First-principles data

formula & space group & case & functional & average volume per atom [Å^3/atom] & experiment \\
\hline
monoclinic Mn$_5$Fe$_2$ & C2/m, No. 12 & - & DFT (r2SCAN) & 13.3 & - \\
tetragonal Ti$_3$Ge$_2$ & P4/mbm, No. 127 & - & DFT (r2SCAN) & 16.0 & - \\
orthorhombic Mg$_3$In$_5$ & Cmmm, No. 65 & - & DFT (r2SCAN) & 23.5 & - \\
orthorhombic SrZn$_4$ & Cmcm, No. 63 & no spin & DFT (r2SCAN) & 20.0 & - \\
cubic Mg$_6$TiO$_8$ & Fm$\bar{3}$m, No. 225 & - & DFT (r2SCAN) & 9.9 & - \\
ilmenite-type manganese metagermanate & - & - & DFT (r2SCAN) & 10.4 & MnGeO3 (Pbca): volume = 12.07 Å³/atom (diffraction) \\
cubic ScZr$_3$N & Pm$\bar{3}$m, No. 221 & - & DFT-PBEsol & 18.4 & - \\
rhombohedral Zr$_3$Pd$_4$ & R$\bar{3}$, No. 148 & - & r²SCAN+rVV10 & 17.9 & - \\